LiMnPO4 (Cmcm) | mBEEF (remark: not the ground state) | calculated largest energy gap near the Fermi level 2.608 eV | calculated ε(lowest unoccupied) − ε(highest occupied) 2.608 eV
Cd3Ga2HfO8 (P1), Cu substituting for Cd (site 3 of 3), 1 in 6 | DFT (r2SCAN) | calculated largest energy gap near the Fermi level 0.490 eV | calculated ε(lowest unoccupied) − ε(highest occupied) 0.490 eV
FrSnTe3 (P-1), Pb substituting for Sn, 1 in 6 | hybrid DFT (HSE06) | calculated largest energy gap near the Fermi level 1.330 eV | calculated ε(lowest unoccupied) − ε(highest occupied) 1.330 eV
MgAl₁₀O₁₆ (#160) | GW (G0W0 from r2SCAN) | calculated largest energy gap near the Fermi level 7.585 eV | calculated ε(lowest unoccupied) − ε(highest occupied) 7.585 eV
MgY₂S₄ (#36), neutral Y-on-Mg antisite (Y_Mg), calculated in a cell of 28 atoms | hybrid DFT (HSE06) | calculated largest energy gap near the Fermi level 1.756 eV | calculated ε(lowest unoccupied) − ε(highest occupied) 0.000 eV; vs lab value: undoped MgY2S4 (monoclinic): band gap 2.38 eV
rock-salt CaO (Fm-3m) | DFT (LDA) | calculated largest energy gap near the Fermi level 3.453 eV | calculated ε(lowest unoccupied) − ε(highest occupied) 3.453 eV; vs lab value: band gap 6.9 eV (rocksalt)
InGaNAs (Pmc21) | r2SCANh | calculated largest energy gap near the Fermi level 0.464 eV | calculated ε(lowest unoccupied) − ε(highest occupied) 0.464 eV
Ge₇Si₅ (#6) | hybrid DFT (HSE06) | calculated largest energy gap near the Fermi level 1.067 eV | calculated ε(lowest unoccupied) − ε(highest occupied) 1.067 eV
Sc₃In₂AlN₆ (#164) | hybrid DFT (HSE06) | calculated largest energy gap near the Fermi level 2.678 eV | calculated ε(lowest unoccupied) − ε(highest occupied) 2.678 eV
PdCuGaO4 (Imma), neutral Cu vacancy, 28-atom cell | r2SCAN+D3(BJ)-ATM | calculated largest energy gap near the Fermi level 0.218 eV | calculated ε(lowest unoccupied) − ε(highest occupied) 0.000 eV
AgNCO (Cmcm) | HSE06+D3(BJ) | calculated largest energy gap near the Fermi level 3.482 eV | calculated ε(lowest unoccupied) − ε(highest occupied) 3.482 eV; vs lab value: optical gap 4.0 eV (optical)
palladium(II) diphosphate (#15), Au substitutional on Pd (Au_Pd) (site 2 of 2), 1 of 8 replaced | HISS | calculated largest energy gap near the Fermi level 3.441 eV | calculated ε(lowest unoccupied) − ε(highest occupied) 3.441 eV | net spin magnetisation per cell 1 Bohr magnetons | maximum local spin moment 0.650 Bohr magnetons
In₃Ga₂Al₃As₈ (#16) | r2SCAN+D3(BJ)-ATM | calculated largest energy gap near the Fermi level 1.107 eV | calculated ε(lowest unoccupied) − ε(highest occupied) 1.107 eV
La₂H₂Cl₃I (#156), Br substitutional on Cl (Br_Cl) (site 2 of 3), 1 of 12 replaced | MN12-SX | calculated largest energy gap near the Fermi level 4.437 eV | calculated ε(lowest unoccupied) − ε(highest occupied) 4.437 eV
silver(I) tricyanomethanide (#46), Cu substitutional on Ag (Cu_Ag), 1 of 4 replaced | HSE06+D3(BJ) | calculated largest energy gap near the Fermi level 4.392 eV | calculated ε(lowest unoccupied) − ε(highest occupied) 4.392 eV
KNaS (#129), neutral K-on-Na antisite (K_Na), calculated in a cell of 24 atoms | AM05 | calculated largest energy gap near the Fermi level 2.634 eV | calculated ε(lowest unoccupied) − ε(highest occupied) 2.634 eV